Computed values

AuCuHgSnTe4 (I-4, tetragonal) by DFT (PBEsol) => energy of formation -0.11 eV/atom
orthorhombic Ti$_2$Co$_7$ (Fmmm) by DFT (PBEsol) => volume 11.4 Å³/atom
CsRb3P2Br10 (Pmm2), at 1.5 GPa by r2SCAN meta-GGA => volume 33.3 Å³/atom
orthorhombic MoPtGa (Cmmm), ε_[100] = -1%, uniaxial by MS-PBEl => density of states within about 0.2 eV of the Fermi level 0.525 states/eV per atom
monoclinic Sr$_2$Hg$_2$InGa$_5$ (C2) by HSE06 hybrid DFT => energy of formation -0.40 eV/atom
tetragonal ordered Cd$_{0.25}$Zn$_{0.75}$Pt (I4/mmm) by MACE-MPA-0 (machine-learned potential) => volume 15.3 Å³/atom
triclinic IBr$_3$ (P-1), external pressure of 3 GPa by r²SCAN+D3(BJ) => volume 29.8 Å³/atom
cubic Hf$_4$NiPd$_7$Zn$_4$ (P-43m), at the lattice parameters of Hf$_4$NiPd$_7$Sn$_4$ by r2SCAN meta-GGA => density of states within about 0.4 eV of the Fermi level 0.571 states/eV per atom
rhombohedral GeCl$_3$ (R-3), external pressure of 4 GPa by GLLB-SC => calculated band gap 5.45 eV
ScAgZn4 (P63mc) by r2SCAN meta-GGA => energy of formation -0.22 eV/atom
Al2Pd5U (#139) by PBEsol+SOC => density of states within about 0.2 eV of the Fermi level 1.058 states/eV per atom, largest spin moment on one atom 1.615 μB, largest orbital moment on one atom, in size 2.897 μB
triclinic Mg$_2$MnN$_3$ (P-1), ε_[001] = -2%, uniaxial by SOGGA11 => net moment 0.00 μB/atom
monoclinic Mo$_3$S$_3$SeTe$_2$ (Cm) by sX-LDA => calculated smallest direct gap 1.057 eV
tetragonal Ge$_3$ZrO$_8$ (P-42m) by evGW@r²SCAN => calculated smallest direct gap 4.209 eV
UIrGa5 (P4/mmm) by r2SCAN meta-GGA => volume 18.1 Å³/atom; vs experimental value: volume = 17.96 Å³/atom (diffraction)
orthorhombic Pd$_7$PbSb$_2$ (Fmmm), at the lattice parameters of Pd$_7$PbAs$_2$ by r2SCAN meta-GGA => reflectance at 589 nm 64.19 %, refractive index at 589 nm 1.949, extinction coefficient at 589 nm 3.616, refractive index at 193 nm 1.516, extinction coefficient at 193 nm 1.567